Q: What does r2SCAN give for ZrTi2Co6Ge3 in Immm, orthorhombic?
A: The volume is 12.7 Å³/atom.

Task: estimate the r2SCAN+SOC result for hexagonal Sc3In in P63/mmc.
Answer: volume 23.2 Å³/atom
In the lab, Sc3In (P63/mmc) shows a volume of 23.13 Å³/atom (diffraction).

Q: What does r2SCAN+rVV10 give for Pb2Sn2SeS2Te in Cm?
A: The volume is 27.9 Å³/atom.

Q: What does LDA give for L12 Pt3Ag in Pm-3m (-0.8% uniaxial strain along [001])?
A: The volume is 14.9 Å³/atom.
Experiment gives unstrained Pt3Ag (Pm-3m) a volume of 14.83 Å³/atom (diffraction).

Task: estimate the SG4 result for Ga6N3PAs2 in P31m, trigonal.
Answer: volume 16.1 Å³/atom

Task: estimate the mBEEF result for Ti2CSb in P63/mmc, hexagonal.
Answer: volume 14.6 Å³/atom

Task: estimate the rev-vdW-DF2 result for HfZrCl4 in Pm, monoclinic.
Answer: volume 20.7 Å³/atom

Q: What does HSE06 give for eta-AuSn4 in Ccce, orthorhombic?
A: The volume is 25.4 Å³/atom.
In experiments on AuSn4 (Aea2), the volume is 24.84 Å³/atom (diffraction).